Computed values

With DFT-PBEsol, we obtain for substitutional cobalt on the iron site (site 2 of 3) in tetragonal Fe7Ni (space group #139) (substitution level 1/28) a near-Fermi-level density of states (DOS, window half-width ≈ 0.4 eV) of 1.043 states/eV per atom, a spin polarisation of the electronic states near the Fermi level of -9.65 %, a total magnetic moment per cell of 68.97 μ_B and a maximum local spin moment of 2.557 μ_B.

With DFT (LDA), we obtain for a nanosheet of hexagonal NiCl2 (space group #186) (3-layer slab) an electron affinity (EA) of 5.61 eV.

With PET-OMat-S (machine-learned potential), we obtain for Co3Ni2Ag3 (space group Cmmm) an atomic volume of 13.4 Å³ per atom.

With AM05, we obtain for beta-CuCNS (space group #160) a theoretical maximum bandgap in the neighbourhood of the Fermi energy of 2.531 eV and a theoretical ε(lowest unoccupied) − ε(highest occupied) of 2.531 eV. Experimentally, it has a band gap of 3.6 eV (beta, hexagonal (rhombohedral), powder, UV-visible absorption).